DFT results

Crystal & Symmetry & System & Functional & Remark & Result & expt. \\
\hline
Cs3SO4F & P-43m & neutral O_i center, 36-atom host supercell & PBEsol & doubtful: differences from other cells or methods may come from unequal k-meshes, smearings or other settings & max. atomic spin moment ms 1.446 μ_B & - \\
thorium nitride Th3N4 & R-3m & P_N center (3-fold site), 25% P doping & HSE06 & - & calculated widest DOS gap near the Fermi level EF 1.982 eV; calculated energy gap between occupied and unoccupied states 1.982 eV & undoped Th3N4 (R-3m): band gap = 1.7 eV \\
Ti3RhPt2 intermetallic & P4/mmm & - & r²SCAN & - & lattice parameter along the a axis 2.841 Å; unit cell dimension c 11.22 Å; crystallographic density Dx 11.67 g/cm³; average nearest-neighbour interatomic distance 2.729 Å; average distance between Rh and its 12 nearest neighbours 2.733 Å & - \\
niobium molybdenum germanide Nb6Mo5Ge & Immm & (001) face, slab thickness = 6.8 Å & r²SCAN & - & average nearest-neighbour interatomic distance 2.719 Å; film thickness t from the outermost nuclear positions 4.524 Å; minimum atomic pair distance r_min 2.648 Å & - \\
Mg2Ti4CN & P-3m1 & P_C center, substitution level 1/4 & PBEsol & - & DOS within ~0.4 eV of EF 0.703 states/eV per atom & - \\
strontium lanthanum platinum phosphide SrLaPt2P2 & P-3m1 & neutral Sr_La center, 24-atom host supercell & PBEsol & - & DOS within ~0.4 eV of EF 0.425 states/eV per atom & - \\
TaCo8 intermetallic & I4/mmm & - & r²SCAN & - & formation energy from the elements 0.01 eV/atom & - \\
Ir7Rh3 intermetallic & C2/m & (010) face, slab thickness = 5.7 Å & PET-OMat-S (machine-learned potential) & - & surface energy 2.78 J m⁻² & - \\
strontium gold zinc germanide Sr2Au4ZnGe3 & P-4m2 & neutral V_Au center (site 3 of 3), 30-atom host supercell, chemical potentials taken from the elemental phases & r²SCAN & - & defect formation enthalpy ΔHf 1.36 eV & - \\
ordered Si0.5Sn0.5 & Fmmm & neutral Li_i center, 48-atom host supercell & r²SCAN+rVV10 & - & DOS within ~0.4 eV of EF 0.171 states/eV per atom & - \\
V8Co intermetallic & I4/mmm & (110) face, slab thickness = 12.3 Å & LDA & - & DOS within ~0.2 eV of EF 1.195 states/eV per atom & - \\
IrCoCuAl intermetallic & F-43m & - & SevenNet-0 (machine-learned potential) & without LO-TO splitting & maximum zone-center phonon frequency (no LO-TO splitting) 290 cm-1 & - \\
ZnHfN2 & I-42d & (110) surface, 9.9 Å film & HSE06 & - & conduction band minimum below the vacuum level 2.29 eV & - \\
MgCu5 & R32 & (10-10) surface, 6.5 Å film & PBEsol & - & DOS within ~0.2 eV of EF 0.378 states/eV per atom & - \\
Y2Ir6AlB3 & P-6m2 & - & r²SCAN & - & cell volume per atom 14.3 Å³ per atom & - \\
Np2Pt2In intermetallic & P4/mbm & (100) face, slab thickness = 3.8 Å & vdW-DF2 & not the ground state; doubtful: it includes the strain energy of another functional's geometry & surface energy 0.96 J m⁻² & - \\
tin germanide SnGe2 & Pmm2 & Bi_Sn center (site 2 of 4), substitution level 1/8 & r²SCAN & - & substitution energy 0.82 eV & - \\
aluminum nitride AlN & Fm-3m & Ag_Al center, substitution level 1/27 & HSE06 & - & lattice parameter along the a axis 4.054 Å; mean dopant–neighbour distance over the 6 closest atoms 2.135 Å; relative variation of the volume per atom 1.778 % & - \\
ordered TaWS3.5Te0.5 & P3m1 & Al_W center (next to 3 S and 3 Te), substitution level 1/8 & SOGGA11 & doubtful: the cells may differ in a second way, such as a distortion that only some of them made, so their differences needn't come from the stated change & DOS within ~0.4 eV of EF 0.414 states/eV per atom & - \\
scandium telluride Sc2Te3 & P-1 & Bi_Te center (site 1 of 6), substitution level 1/24 & PBEsol & - & calculated energy gap between occupied and unoccupied states 0.000 eV & - \\
Hf2Pt3 intermetallic & Fmmm & - & r²SCAN & - & DOS within ~0.4 eV of EF 0.433 states/eV per atom & - \\
ordered In0.5Ga0.5P0.5Sb0.5 & Pmm2 & neutral V_Ga center (next to 2 P and 2 Sb), 32-atom host supercell, chemical potentials taken from the elemental phases & SevenNet-0+D3(BJ) (machine-learned potential) & - & defect formation enthalpy ΔHf 1.65 eV & - \\
Hf4MoPd3 & P4/mmm & (110) surface, 9.2 Å film & PBEsol & - & DOS within ~0.2 eV of EF 1.057 states/eV per atom & - \\
epsilon-GaSe & - & B_Se center (site 1 of 2), substitution level 1/16 & optB86b-vdW & - & max. atomic spin moment ms 0.060 μ_B & - \\
Mg3S2Se & Cm & - & HSE06 & - & reciprocal of the direction-averaged inverse hole effective mass 0.669 mₑ & - \\
Ca4Ag2ZnGa intermetallic & R-3m & (11-20) face, slab thickness = 12.8 Å & r²SCAN+D3(BJ)+SOC & - & DOS within ~0.2 eV of EF 0.631 states/eV per atom & - \\
Zn8SeTe7 & Pmm2 & - & mBJ & - & median ħω of optical transitions 5.252 eV & - \\
MgScNi intermetallic & P4/mmm & neutral O_i center, 24-atom host supercell & r²SCAN & - & DOS within ~0.4 eV of EF 0.561 states/eV per atom & - \\
VRuIrGa intermetallic & F-43m & (110) face, slab thickness = 8.5 Å & BEEF-vdW & - & magnetic moment 0.03 μB/atom & - \\
VMoSiGe3 & Cm & - & BEEF-vdW & - & formation energy from the elements -0.15 eV/atom & - \\
Ba3NiN2O & P4/mmm & P_N center, substitution level 1/8 & PBEsol & doubtful: the cells may be in different spin or electronic states, so their differences needn't come from the stated change & DOS within ~0.4 eV of EF 0.305 states/eV per atom; spin polarization near the Fermi level 8.96 %; total magnetization of the cell 3.973 μ_B & - \\
Pt3Cu2Al3 intermetallic & P4mm & - & r²SCAN & - & cell volume per atom 14.3 Å³ per atom & - \\